Computed values

Li4Ge4Ta3NbO20 (space group Pm, monoclinic) by GGA-PBE → formation energy -2.32 eV/atom
Hf3GeO8 (space group C2/m, monoclinic) by GGA-PBEsol → cell volume per atom 11.6 Å³/atom
ordered W0.25Mo0.75S2 (space group Imm2, orthorhombic), Fe_Mo (site 1 of 2), 1 in 6 by rev-vdW-DF2 → calculated occupied-unoccupied gap 0.000 eV
zinc-blende AlP (space group F-43m), (110) surface, 3.9 Å film by revPBE+D3(BJ) → E_vac − E_CBM 3.80 eV
lithium zinc germanate (Li2ZnGeO4) (space group C2/m, monoclinic), (010) surface, 5.8 Å film by PBE+D3 (remark: doubtful: it includes the strain energy of another functional's geometry) → surface energy per unit area 1.61 J/m²
GeSi2N4 (space group P21/m, monoclinic), (010) surface, 5.9 Å film by PBE+D3(BJ) → calculated minimum direct band gap 1.631 eV
In2NP (space group P3m1, trigonal), (11-20) surface, 3.8 Å film by PBE+D3(BJ) → E_vac − E_CBM 3.75 eV
NaBH4 (space group P42/nmc), (001) surface, 8.7 Å film by HSE → ionization potential (IP) 7.68 eV
Sn2SiGeO8 (space group C2) by GGA-PBEsol → calculated energy band gap 2.65 eV
CuAuInSb (space group P3m1, trigonal), (11-20) surface, 6.5 Å film by GGA-PBE → mean NN distance 2.658 angstrom, slab thickness between the outermost nuclei 4.500 angstrom, shortest nearest-neighbor distance 2.589 angstrom
Al3Cu2Ag (space group P2/m, monoclinic), Va_Ag^{0}, 36-atom cell, from the pure elements by r²SCAN (remark: doubtful: it includes the strain energy of another functional's geometry) → defect formation energy 0.49 eV
SnIn (space group P4/mmm, tetragonal), (110) surface, 7.0 Å film by GGA-PBEsol (remark: doubtful: it includes the strain energy of another functional's geometry) → surface energy per unit area 0.52 J/m²
ordered GaTe0.5Se0.5 (space group P3m1, trigonal), 2D sheet, 4 layers by HSE06@PBE → calculated energy band gap 1.20 eV [measured: GaTe0.5Se0.5 (alloy, monoclinic, C2/m): band gap 1.8 eV (nanostructure, photoluminescence)]
ordered Hf0.5Zr0.5O2, (001)-oriented film, about 8 Å thick ({101} on the underlying tetragonal axes), with S for the outermost O by DFT-LDA → E_vac − E_CBM 5.12 eV
InSb, (100) film, about 12 Å thick, with N for the outermost Sb by rVV10 → calculated energy band gap 0.00 eV
PtMg2Li (space group Fm-3m, cubic), (110) surface, 4.5 Å film by GGA-PBEsol → vacuum work function 3.58 eV
Ca2GeO4 (space group P21/c), Cl substituting for O (site 2 of 4), 1 in 16 by r²SCAN → calculated largest spacing between adjacent energy levels near the Fermi level 1.915 eV, calculated occupied-unoccupied gap 0.990 eV
Sn2Cd3Ag3 (space group Pmm2, orthorhombic), Ga_Sn (12-fold site), 12.5% Ga by GGA-PBEsol → unit-cell edge length a 4.687 angstrom, lattice parameter b 6.013 angstrom, lattice parameter c 5.751 angstrom, mean distance between the dopant and its 12 nearest neighbours 3.003 angstrom, change in average atomic volume -1.948 %
SnCu4N4 (space group P-43m, cubic), C_N, 6.25% C by GGA-PBE → unit-cell edge length a 4.810 angstrom, mean distance between the dopant and its 5 nearest neighbours 2.051 angstrom, change in average atomic volume 0.124 %
ordered Sn0.25Si0.25Ge0.5 (space group Fmm2, orthorhombic), (010) surface, 4.9 Å film, hydrogen-capped by PBE+D3 → E_vac − E_CBM 3.66 eV
ceria (cerium dioxide), (111) surface, 12.5 Å film by GGA-PBE → ionization potential (IP) 6.26 eV [measured: CeO2 (Fm-3m): ionisation energy 7.7 eV (film, (111) face, photoelectron spectroscopy)]
tungsten digermanide (WGe2) (space group I4/mmm, tetragonal) by GGA-PBEsol → unit-cell edge length a 3.305 angstrom, lattice parameter c 8.204 angstrom [measured: a = 3.337, c = 8.276 Å (MoSi2 type, W-rich limit of homogeneity range, quenched from 77 kbar synthesis, X-ray powder diffraction)]
Co3Ru2Si5 (space group P4/mmm, tetragonal), Ni_Co (14-fold site), 1 in 12 by PET-OMat-S (machine-learned potential) → substitutional energy 0.27 eV
PdKCsF6 (space group F-43m, cubic) by DFT-LDA → average ε_∞ 2.361, orientationally averaged refractive index in the long-wavelength limit 1.536, optical anisotropy Δn (n_e − n_o) 0.000